Computed values

- F48KMo8Y7 [P-1, no. 2]: r2SCAN+U mean atomic volume 16.4 Å^3/atom
- hexagonal BN: r2SCAN+rVV10 mean atomic volume 8.8 Å^3/atom; vs experiment: volume 9.04 Å³/atom (diffraction)
- Ta3Te2 [P-3m1, no. 164]: r2SCAN+D4 mean atomic volume 23.1 Å^3/atom
- PtC4O2N2H10Cl2 [P-1, no. 2]: r2SCAN+rVV10 mean atomic volume 10.1 Å^3/atom; vs experiment: volume 10.93 Å³/atom (100 K, diffraction)